DFT results

compound & symmetry & system & functional & remark & result & lab value \\
\hline
AgScSe$_2$ & R$\bar{3}$m & - & r²SCAN+rVV10 & - & E$_f$ -1.24 eV per atom & - \\
KNi2CoO6 & P-31m & temperature: 300 & Boltzmann equation in PET-MAD, on a structure that the potential relaxed and DFT didn't & - & mean LTC at room temperature (phonon Boltzmann equation, machine-learned force field) 31.62 W m-1 K-1; κ$_{ph}$ at room temperature along the most thermally conductive direction, from the BTE using a machine learning potential (MLP) 46.63 W m-1 K-1; smallest eigenvalue of κ$_{lat}$ (ML potential, phonon BTE, T = 300 K) 1.60 W m-1 K-1; highest-to-lowest directional ratio of lattice thermal conductivity κ$_l$ at room temperature obtained by solving the BTE with a machine learning potential (MLP) 29.20; average isotopically pure lattice thermal conductivity at room temperature (BTE, machine-learning potential) 33.56 W m-1 K-1; MLIP-BTE average phonon linewidth normalized by frequency at room temperature 0.9 % & - \\
RbMo3O9 & No. 191 & - & r²SCAN+rVV10 & - & average volume per atom 13.7 A^3/atom & - \\
Be$_2$TaN$_3$ & P$\bar{3}$m1 & - & r²SCAN with independent particles and HSE06's gap, where absorption reaches 1 per μm & by direct transitions alone, 0.91 eV above the indirect gap & photon energy at which the absorption coefficient reaches 1 μm⁻¹ 2.45 eV & - \\
LiMg4Au5Ge5 & P63mc & - & DFT-r2SCAN & - & E$_f$ -0.33 eV per atom & - \\
Tl$_4$As$_2$O$_7$ & P$\bar{3}$m1 & - & G0W0 with spin-orbit coupling & - & computed energy band gap 4.15 eV & - \\
Rb$_6$CdO$_4$ & P6$_3$mc & - & DFT-r2SCAN & - & net magnetic moment μ 0.00 μ_B/atom & - \\
RbF$_3$ & I4$_1$/amd & - & r²SCAN+rVV10 & - & net magnetic moment μ 0.00 μ_B/atom & - \\
ScTaO$_4$ & Cmmm & - & DFT-r2SCAN & - & crystallographic density D$_x$ 6.76 g/cm³; E$_{coh}$ 7.32 eV per atom & - \\
RaTaO$_3$ & Pm$\bar{3}$m & - & r²SCAN, for the best-conducting or the mean polarisation & - & ħω_p of the lowest plasmon (most conductive polarisation or polarisation average) 2.21 eV & - \\
La2ZnGeN4 & P21/m & - & DFT-r2SCAN & - & crystallographic density D$_x$ 6.99 g/cm³; energy above the convex hull of competing phases -35 meV/atom; E$_{coh}$ 5.01 eV per atom & - \\
huntite-type LuAl$_3$(BO$_3$)$_4$ & - & - & DFT-r2SCAN & - & computed energy band gap 6.43 eV & - \\
LaBN2 & Cmc21 & - & DFT-HSE06 & - & computed energy band gap 3.17 eV & - \\
BaB$_8$O$_6$ & C2/m & temperature: 300 & Boltzmann equation in PET-MAD, on a structure that the potential relaxed and DFT didn't & - & mean LTC at room temperature (phonon Boltzmann equation, machine-learned force field) 6.65 W m-1 K-1; average isotopically pure lattice thermal conductivity at room temperature (BTE, machine-learning potential) 7.13 W m-1 K-1; MLIP-BTE average phonon linewidth normalized by frequency at room temperature 2.0 %; relative coherence contribution to the lattice thermal conductivity at room temperature (BTE, machine-learned potential) 5 %; four-phonon scattering fraction for heat-carrying phonons at room temperature (BTE, MLIP) 6 %; mean free path above which phonons carry half of the heat at room temperature (Boltzmann transport, machine-learned potential) 12.0 nm & - \\
Cu$_4$GeS$_4$ & P2$_1$/c & - & r²SCAN+rVV10 & - & crystallographic density D$_x$ 4.91 g/cm³; energy above the convex hull of competing phases 62 meV/atom; E$_{coh}$ 3.98 eV per atom & density 4.789 g/cm³ (single crystal, calculated from X-ray cell) \\
CuHfTaSe5 & No. 36 & - & r²SCAN+rVV10 & - & crystallographic density D$_x$ 7.16 g/cm³; energy above the convex hull of competing phases 40 meV/atom; E$_{coh}$ 5.07 eV per atom; DOS at the Fermi level 0.12 per eV per atom & - \\
Na2CrSe2 & Ibam & - & r²SCAN+rVV10 & - & crystallographic density D$_x$ 3.59 g/cm³; energy above the convex hull of competing phases 123 meV/atom; E$_{coh}$ 3.25 eV per atom & - \\
Ba$_4$BiS$_5$ & I4/m & - & DFT (LDA) & - & inverse absorption coefficient α⁻¹ at 30.4 nm from time-dependent density functional theory 72.9 nm; inverse absorption coefficient α⁻¹ at 58.4 nm from time-dependent density functional theory 8.8 nm; reflectance at a wavelength of 30.4 nm from time-dependent density functional theory 0.36 %; reflectance at a wavelength of 58.4 nm from time-dependent density functional theory 8.9 %; optical penetration depth at 30.4 nm divided by that at 58.4 nm 8.3 & - \\
Ba$_3$Ga$_2$Se$_6$ & C2/c & - & DFT-HSE06 & - & computed minimum direct energy gap 2.93 eV & - \\
zinc-blende InSb & F-43m & - & DFT-PBEsol & - & net magnetic moment μ 0.00 μ_B/atom & - \\
defect chalcopyrite CdAl2Te4 & I-4 & - & r²SCAN, of the electrons alone, at long wavelengths & - & optical anisotropy Δn 0.008; n 2.677 & - \\
Hf$_3$ZrN$_4$ & Pm$\bar{3}$m & - & DFT-r2SCAN & - & net magnetic moment μ 0.00 μ_B/atom & - \\
ThAs$_2$ & P4/nmm & - & r²SCAN+rVV10 & - & average volume per atom 23.9 A^3/atom & volume 23.86 Å³/atom (diffraction) \\
Ni2H & R-3m & - & DFT-r2SCAN & the magnetic order is undecided & net magnetic moment μ 0.11 μ_B/atom & - \\